Computed values

Pt7PdGeSi7 (Pm, monoclinic), biaxially strained by +1% in the (001) plane | GGA-PBEsol | density of states within about 0.4 eV of the Fermi level: 0.249 states/eV per atom | energy relative to the unstrained cell: 2.575 meV/atom | mean in-plane stress, positive in tension: 2.614 GPa
Cd2Mg6S5Se3 (P3m1), -1.5% biaxial strain in the (0001) plane | GGA-PBEsol | lattice constant a: 4.047 Å | lattice constant c: 27.03 Å | density: 3.326 g/cm³ | mean distance to the nearest neighbour: 2.475 Å | shortest distance from S to its first shell of neighbours: 2.438 Å | longest distance from S to its first shell of neighbours: 2.508 Å
Fe2CuPt3Ni2 (Pmmm, orthorhombic) | GGA-PBE (remark: not the ground state) | density of states within about 0.2 eV of the Fermi level: 0.846 states/eV per atom | spin polarisation near the Fermi level: -54.91 % | largest spin moment on one atom: 3.077 μB
Ag2Zn (I4/mmm) | GGA-PBEsol | calculated band gap: 0.00 eV
YAlO3 (R-3c, rhombohedral) | GGA-PBE (remark: doubtful: it includes the strain energy of another functional's geometry) | energy relative to the Pm-3m structure: -103.3 meV/atom
YMn3Hf3Ge6 (P6mm) | PET-OMat-S (machine-learned potential) | formation energy: -0.30 eV/atom
CdSnAs2 (Aem2, orthorhombic) | LDA | volume: 27.3 Å³/atom
Fe3Ge (Pm-3m, cubic) | GGA-PBE | volume: 12.1 Å³/atom; vs experimental value: Fe3Ge (P63/mmc): volume = 12.21 Å³/atom (diffraction)
Mg5Zn3O8 (R3m), -1% biaxial strain in the (0001) plane | GGA-PBE | strain normal to the (0001) plane: 0.412 %
InI (P6_3/mmc, hexagonal) | GGA-PBEsol | calculated band gap: 1.84 eV
GaAlNAs (P3m1), -1.5% uniaxial strain along [0001] | PET-OMat-S (machine-learned potential) | volume: 16.4 Å³/atom
Mo4SSe7 (Pm, monoclinic), under uniaxial strain of +2.4% in the [100] direction | PBE+D3(BJ) | longest distance from Se to its first shell of neighbours: 2.553 Å | mean transverse strain: -0.434 %
CsAlSiO4 (P6_3, hexagonal) | HSE06@PBE | calculated smallest direct gap: 6.388 eV
HfTaN2 (P-6m2, hexagonal) | GGA-PBE | volume: 11.2 Å³/atom
SbAlP2 (R3m, rhombohedral) | MS2 | volume: 26.4 Å³/atom
WMo3S8 (Imm2, orthorhombic), biaxially strained by -1.5% in the (010) plane | GFN1-xTB (tight binding) | hole mass (harmonic mean over directions): 1.241 m_e
SiGeO4 (Cmmm, orthorhombic) | GGA-PBEsol | bulk modulus: 270 GPa
CdHg2Zn2Te5 (Imm2, orthorhombic), under uniaxial strain of +2.25% in the [100] direction | PET-OMAD-S+D3(BJ) (machine-learned potential) (remark: without LO-TO splitting) | highest zone-center phonon frequency: 188 cm-1
VTaSiGe (Pmmm) | PET-OMAD-S (machine-learned potential) (remark: without LO-TO splitting) | highest zone-center phonon frequency: 371 cm-1
SiGe (Imm2, orthorhombic) | PET-MAD-S 1.6 (machine-learned potential) | volume: 21.4 Å³/atom
Si7C6Ge (Imm2, orthorhombic), under uniaxial strain of +0.8% in the [001] direction | GGA-PBE | density of states within about 0.4 eV of the Fermi level: 0.074 states/eV per atom | energy relative to the unstrained cell: 0.484 meV/atom | uniaxial stress, positive in tension: 1.876 GPa
L1₁-ordered PtCu, biaxially strained by -1% in the (0001) plane | GGA-PBEsol | volume: 13.3 Å³/atom
ZnGeN2 (P2_1/c, monoclinic) | GGA-PBEsol | lowest optical phonon at the zone centre (negative if imaginary): 99.16 cm⁻¹ | mean electronic relative permittivity: 5.853 | long-wavelength refractive index (mean over directions): 2.419; vs experimental value: ZnGeN2 (alloy, P63mc): refractive index = 2.35 (film, at 632.8 nm, rutile prism coupling)
Zn2SeTe (P3m1, trigonal) | PET-OMat-S (machine-learned potential) (remark: without LO-TO splitting) | highest zone-center phonon frequency: 196 cm-1